K2(HCO3)F·H2O (P21/m): calculated and measured properties

### Volume
| source | value | notes |
|---|---|---|
| r²SCAN+rVV10 | 12.32 Å³/atom | calculated |
| r²SCAN | 12.67 Å³/atom | calculated |
| expt. | 12.69 Å³/atom | 173 K, diffraction |